Simulation summary

HSE12s predicts that rhombohedral BiNaSe2 [R-3m] (using the NaErSe2 cell parameters) has a calculated band gap of 1.73 eV. vdW-DF-cx predicts that orthorhombic manganous oxide [Cmc2_1] (-2% (001) biaxial strain) has a net moment of 0.00 μB per atom. PBEsol predicts that trigonal TiW2Si2C5 [P3m1] has a volume of 11.8 Å³ per atom. HSE06 gives Li2Ba2ZrS5 [C2/m] (-1% biaxial strain in the (001) plane) a calculated band gap of 1.90 eV. PBEsol gives monoclinic VCa2AsO7 [Cm] (-0.5% axial strain in the [100] direction) a volume of 14.4 Å³ per atom. SevenNet-l3i5 (machine-learned potential) gives hexagonal Hf2GeN [P6_3/mmc] (-1.2% (0001) biaxial strain) (remark: without LO-TO splitting) a top optical phonon of 418 cm⁻¹. PBEsol predicts that tetragonal CuRu [I4_1/amd] has a density of states within about 0.2 eV of the Fermi level of 0.999 states/eV per atom, a mean Fermi velocity of 3.268 10⁵ m/s, a shear modulus (Hill average) of 85.01 GPa, a Young's modulus (Hill average) of 229.3 GPa, an elastic constant C11 of 306.5 GPa and an elastic constant C12 of 214.1 GPa. PBEsol gives trigonal Zn5MgSe2Te4 [P3m1] a bulk modulus of 51 GPa. r²SCAN+D3(BJ)-ATM predicts that monoclinic Ca6SeTe3S2 [C2] has a volume of 27.8 Å³ per atom. HSE06 gives rhombohedral CaSrBr2 [R-3m] (+3% strain along the [1-100] axis, no transverse cell relaxation) a calculated band gap of 0.00 eV. r²SCAN+D3(BJ) predicts that trigonal SnHf3S8 [P-3m1] (remark: doubtful: the gap is so narrow that the bands may be crossed or inverted) has a calculated band gap of 0.13 eV. HSE06 gives tetragonal Cu2NiMn [I-4m2] a calculated band gap of 0.00 eV. PBEsol gives trigonal Zn3Mg3Se5Te [P3m1] a bulk modulus of 52 GPa. r²SCAN+SOC predicts that tetragonal RhTa [P4/mmm] (using the VRh cell parameters) has a density of states within about 0.2 eV of the Fermi level of 0.593 states/eV per atom. r²SCAN gives hexagonal PtCaAs [P-6m2] (using the LaPtAs cell parameters) a mean distance to the nearest neighbour of 2.764 Å and a mean distance from the Ca site to its 12 nearest neighbours of 3.250 Å. HSE06 predicts that orthorhombic Mo5Ta4W3 [Imm2] has a density of states within about 0.4 eV of the Fermi level of 0.421 states/eV per atom, a shear modulus (Hill average) of 105.7 GPa, a Young's modulus (Hill average) of 280.6 GPa, a highest zone-centre vibration of the computed cell of 244.3 cm⁻¹, a Poisson's ratio (Hill average) of 0.328 and a longitudinal speed of sound in a polycrystal of 5.253 km/s. rVV10 gives Ru2O2IBr3 [P1] (remark: doubtful: it relaxed to a cell whose proportions differ from the given one's by over 8%) a volume of 22.1 Å³ per atom. Measurements on ScVO4 (I41/a) find a highest zone-centre phonon of 826.1 cm⁻¹ (powder, Raman). PET-MAD-S 1.6 (machine-learned potential) gives scheelite scandium orthovanadate (remark: without LO-TO splitting) a top optical phonon of 814 cm⁻¹. PET-OMAD-S (machine-learned potential) predicts that NaBeP [P-6m2] has a volume of 17.1 Å³ per atom. LDA predicts that Mg2HgZn5S8 [P3m1] (remark: doubtful: it includes the strain energy of another functional's geometry) has an energy of formation of -0.94 eV per atom. PET-MAD-S 1.6 (machine-learned potential) predicts that monoclinic SbGa3Se4Te2 [Cm] has an energy of formation of -0.45 eV per atom. PBEsol on HSE06 bands+SOC gives rhombohedral Ge3Si [R3m] a hole mobility at 300 K (mean over directions) of 1848 cm²/(V s), a hole mobility at 300 K (in the basal plane) of 2123 cm²/(V s), a hole mobility at 300 K (along c) of 1299 cm²/(V s), a hole mobility at 300 K (in the strained plane, on average) of 2123 cm²/(V s) and a hole mobility at 300 K (normal to the strained plane) of 1299 cm²/(V s). r²SCAN gives orthorhombic WNbCN [Amm2] an energy of formation of -0.68 eV per atom. HSE12+SOC gives trigonal NbHfLaO6 [P-31c] (+1% biaxial (0001) strain at constant perpendicular cell length) a calculated band gap of 5.81 eV.